## CoCu (space group No. 187), [11-20] axis strained by +2%, remaining dimensions unchanged
CHGNet 0.3.0 (machine-learned potential) results
strain energy per atom: 2.172 meV/atom
stress along the uniaxial loading direction (positive for tension): 3.496 GPa

## AgInCl4 (space group C2/m), -0.75% biaxial strain in the (100) plane
PBE+D3(BJ) results
static dielectric constant κ: 7

## In₂AlAs₃ (space group No. 44)
PET-OMat-S (machine-learned potential) results
lowest optical-branch frequency at the BZ center (negative for an imaginary mode): 54.57 cm-1

## Ge5SiN8 (space group I-4)
DFT-PBE results
conduction-band effective mass: 0.24 mₑ

## B₂NP (space group No. 156), -1% biaxial strain parallel to (11-20)
GW (G0W0@PBE) results
calculated band gap: 1.1 eV

## tetragonal BaTiO₃ (space group No. 99), +1% biaxial strain parallel to (001)
DFT-PBEsol results
volume per atom: 13 Å³ per atom
experiment: unstrained BaTiO3 (P4mm): volume 12.85 Å³/atom (diffraction)

## HfFeSb₃ (space group No. 57)
DFT-PBE results
maximum local spin moment: 1.270 μB

## YScN2 (space group P4/mmm)
DFT-PBEsol results
volume per atom: 13 Å³ per atom

## Ga3AlN4 (space group Pm)
DFT (LDA) results
conduction-band effective mass: 0.22 mₑ

## La4N2S3 (space group Pnnm)
PW91 results
remark: doubtful: it includes the strain energy of another functional's geometry
formation energy from the elements: -2.0 eV/atom

## Ta₂TiVC₄ (space group No. 47), +1.6% biaxial strain parallel to (010)
PET-OMat-S (machine-learned potential) results
volume per atom: 11 Å³ per atom

## TiNbGe₂Si₂ (space group No. 5)
DFT-PBEsol results
DOS within ~0.2 eV of E_F: 0.285 states/eV per atom

## ScCu₂InO₄ (space group No. 164)
DFT (LDA) results
formation energy from the elements: -2.0 eV/atom

## KLaHfTiO₆ (space group No. 216)
DFT-PBEsol results
conduction-band effective mass: 0.60 mₑ

## ordered Hg₀.₅Zn₀.₅S (space group No. 160)
DFT-PBE results
volume per atom: 23 Å³ per atom

## ordered In₀.₁Ga₀.₁Al₀.₈P (space group No. 8)
GFN1-xTB (tight binding) results
remark: without LO-TO splitting
maximum zone-center phonon frequency (no LO-TO splitting): 404 cm-1

## CuAu-ordered Al₀.₅Ga₀.₅N
PBE0 results
calculated band gap: 4.6 eV

## CaSeO₄ (space group No. 180)
MACE-MPA-0 (machine-learned potential) results
Voigt–Reuss–Hill shear modulus: 28.37 GPa
isotropic Young's modulus in the Voigt–Reuss–Hill (VRH) scheme: 73.20 GPa
elastic constant C11: 92.17 GPa
elastic constant C12: 37.68 GPa
elastic constant C13: 36.75 GPa
elastic constant C33: 119.1 GPa

## ordered GeS₁.₇₅Se₀.₂₅ (space group No. 156), ε_biax = +3% in the (0001) plane, all other strains zero
PBE+D3 results
strain energy per atom: 18.53 meV/atom
avg. in-plane stress (+ = tension): 4.644 GPa

## RhMn₃O₆ (space group No. 14)
DFT-r2SCAN results
total magnetic moment per atom: 1.2 μB per atom

## ordered Hf₀.₅Ti₀.₅Ge (space group No. 51)
PET-OMAD-S (machine-learned potential) results
volume per atom: 17 Å³ per atom

## BaSO₃ (space group No. 11)
SevenNet-0 (machine-learned potential) results
remark: without LO-TO splitting
maximum zone-center phonon frequency (no LO-TO splitting): 886 cm-1

## SrHfP₂ (space group No. 166), under an applied pressure of 2 GPa
DFT-PBEsol results
relative change in volume ΔV/V_0: -2.263 %

## ordered AlP₀.₅As₀.₅ (space group No. 115), ε_biax = +2.4% in the (001) plane, all other strains zero
GLLB-SC results
calculated lowest direct bandgap: 2.544 eV

## Ni₂HfMnO₆ (space group No. 146), lattice parameters set to Ni₂HfTiO₆ values
RPBE results
maximum local spin moment: 2.898 μB

## ordered W₀.₅Mo₀.₅O₃ (space group No. 99), ε_biax = -1.5% in the (001) plane, all other strains zero
DFT-PBE results
strain energy per atom: 10.15 meV/atom
avg. in-plane stress (+ = tension): -7.218 GPa

## 1T'-TaTe₂, ε_biax = +2.4% in the (001) plane, all other strains zero
PBE+D3(BJ) results
mean nearest-neighbor separation: 2.752 Å
min. Te–1NN distance: 2.677 Å
longest center-to-vertex distance in the Te coordination polyhedron: 2.906 Å

## litharge (PbO), -0.5% biaxial strain parallel to (001)
PBE+D3(BJ) results
unit-cell parameter a: 4.011 Å
c-axis lattice parameter: 5.011 Å
mass density: 9.197 g/cm³
mean nearest-neighbor separation: 2.334 Å
min. Pb–1NN distance: 2.334 Å
longest center-to-vertex distance in the Pb coordination polyhedron: 2.334 Å
experiment: unstrained PbO (red, tetragonal, P4/nmm): density 9.27 g/cm³ (high purity, occluded air removed in vacuo); unstrained PbO (tetragonal, P4/nmm): a = 3.976, c = 5.023 Å

## YFeNi₄Se₈ (space group No. 216), under an applied pressure of 1.5 GPa
DFT-PBE results
DOS within ~0.4 eV of E_F: 0.610 states/eV per atom
spin polarisation in the vicinity of the Fermi level: 31.39 %
maximum local spin moment: 2.820 μB

## Sr2ZrTiO6 (space group P4/mmm), at 1.5 GPa
WC results
conduction-band effective mass: 0.58 mₑ

## Al2Se2ClBr (space group Pmm2)
PET-MAD-S 1.6+D3(BJ) (machine-learned potential) results
remark: without LO-TO splitting
maximum zone-center phonon frequency (no LO-TO splitting): 398 cm-1

## ZrHfO4 (space group P-4m2), +1% biaxial strain in the (001) plane
RPBE results
strain energy per atom: 3.402 meV/atom
avg. in-plane stress (+ = tension): 4.975 GPa